Calculations on ZnInGaO₄ (zinc indium gallium oxide) (space group R3m, no. 160) with r2SCAN (remark: doubtful: it includes the strain energy of another functional's geometry) yield a formation enthalpy of -1.87 eV atom⁻¹.
With LDA, we obtain for PbMn₂SeTe₂ (space group Imm2, no. 44) (remark: doubtful: it includes the strain energy of another functional's geometry) a formation enthalpy of 0.23 eV atom⁻¹.
With PET-OMat-S (machine-learned potential), we obtain for Ga₂InNSb₂ (space group P3m1, no. 156) a formation enthalpy of 0.27 eV atom⁻¹.
With LDA, we obtain for ordered Sc₀.₆₂₅Al₀.₃₇₅N (space group P6̄m2, no. 187) (ordered P6̄m2 structure with 75% unlike-atom pairs) (remark: doubtful: it includes the strain energy of another functional's geometry) a formation enthalpy of -1.84 eV atom⁻¹.
Calculations on RuPtNi₂Al₈ intermetallic (space group C2, no. 5) with r2SCAN (remark: doubtful: it includes the strain energy of another functional's geometry) yield a formation enthalpy of -0.52 eV atom⁻¹.
With PBE, we obtain for TiTe (titanium telluride) (space group F4̄3m, no. 216) a formation enthalpy of -0.16 eV atom⁻¹.
With PBE, we obtain for ReSSe (space group P6̄m2, no. 187) (remark: doubtful: it includes the strain energy of another functional's geometry) a formation enthalpy of -0.17 eV atom⁻¹.
With rev-vdW-DF2, we obtain for ordered Sn₀.₅Ge₀.₅S (space group P1, no. 1) a formation enthalpy of -0.49 eV atom⁻¹.
With SCAN, we obtain for ordered Sn₀.₃₇₅Ge₀.₆₂₅ (space group P3m1, no. 156) (remark: doubtful: it includes the strain energy of another functional's geometry) a formation enthalpy of 0.10 eV atom⁻¹.
With MACE-MPA-0 (machine-learned potential), we obtain for ordered BaZr₀.₅Ti₀.₅O₃ (space group Fm3̄m, no. 225) a formation enthalpy of -3.30 eV atom⁻¹.
With revTPSS, we obtain for ordered CuIn₀.₅Ga₀.₅O₂ (space group P2/m, no. 10) (remark: doubtful: it includes the strain energy of another functional's geometry) a formation enthalpy of -1.15 eV atom⁻¹.
With PBE, we obtain for Nb₈Ni₂GaSi (niobium nickel gallium silicide) (space group P422, no. 89) (remark: doubtful: it includes the strain energy of another functional's geometry) a formation enthalpy of -0.26 eV atom⁻¹.
Calculations on KLi₂AuO₂ (potassium lithium gold oxide) (space group P1, no. 1) with vdW-DF-C09 (remark: doubtful: it relaxed to a cell whose proportions differ from the given one's by over 8%) yield a formation enthalpy of -1.34 eV atom⁻¹.
With MACE-MPA-0 (machine-learned potential), we obtain for GeVCSn (space group R3m, no. 160) (remark: doubtful: it includes the strain energy of another functional's geometry) a formation enthalpy of 0.33 eV atom⁻¹.
Experiment gives Ge3N4 (phase not stated) a formation enthalpy of -0.101 eV/atom (298 K). Calculations on γ-Ge3N4 (space group Fd-3m) with PBE yield a formation enthalpy of 0.09 eV atom⁻¹.
With PBEsol, we obtain for Hf3Si3N8 (space group R-3m) a formation enthalpy of -1.20 eV atom⁻¹.
Calculations on MoPtSi (molybdenum platinum silicide) (space group I4mm, no. 107) with LAK (remark: doubtful: it includes the strain energy of another functional's geometry) yield a formation enthalpy of -0.13 eV atom⁻¹.
Calculations on Sr3MgFe2O6 (space group P4/mmm) with r2SCAN+rVV10 yield a formation enthalpy of -2.43 eV atom⁻¹.
Calculations on TaSbSe₅ (space group I4mm, no. 107) with PBEsol yield a formation enthalpy of 0.10 eV atom⁻¹.
Calculations on SnZnTe₂ (tin zinc telluride) (space group P4mm, no. 99) with LDA (remark: doubtful: it includes the strain energy of another functional's geometry) yield a formation enthalpy of 0.04 eV atom⁻¹.
With PBE, we obtain for La₂Rh₃Ni₂C₄ (lanthanum rhodium nickel carbide) (space group Fmmm, no. 69) a formation enthalpy of 0.09 eV atom⁻¹.
With PBEsol, we obtain for ordered W₀.₅Mo₀.₅SiC₂ (space group P3m1, no. 156) a formation enthalpy of 0.20 eV atom⁻¹.
Calculations on NbW3Se6Te2 (space group Pm) with WC (remark: doubtful: it includes the strain energy of another functional's geometry) yield a formation enthalpy of -0.53 eV atom⁻¹.
When Li2CuO2 (Immm) is measured, the formation enthalpy is -780.6 kJ/mol (powder, 298 K, HCl solution calorimetry at room temperature). With revPBE, we obtain for Li₂CuO₂ (lithium copper oxide) (space group C2/c, no. 15) (remark: doubtful: it includes the strain energy of another functional's geometry) a formation enthalpy of -1.05 eV atom⁻¹.